Simulation summary

* GaIn2AlN4 (I-4): CAM-B3LYP calculated E_gap 4.96 eV
* NbN (Cm): GGA-PBEsol λe-ph 0.523, mean free path of electrons at room temperature 3.730 nm; vs observed: NbN (phase not stated): electron–phonon coupling constant = 0.95 (femtosecond pump-probe reflectivity)
* HgSbAs (P3m1): PET-OMAD-S (machine-learned potential) atomic volume 25.0 Å³/atom
* AgMg2BO4 (I-42m): TASK mh* (harmonic average over directions) 1.367 m_e
* ScPtSn (F-43m): GGA-PBEsol atomic volume 21.2 Å³/atom; vs observed: ScPtSn (P-62c): volume = 19.13 Å³/atom (diffraction)
* SnHg4Se2Te3 (R3m): PET-OMAD-S (machine-learned potential) (remark: without LO-TO splitting) highest-frequency Γ mode without LO–TO splitting 139 1/cm
* SrSF6 (C2), on the lattice of BaSF6: HSE06 calculated Eg (direct) 6.309 eV
* IrPdCuAl (F-43m), ε_[110] = +0.5%, uniaxial: r²SCAN atomic volume 13.3 Å³/atom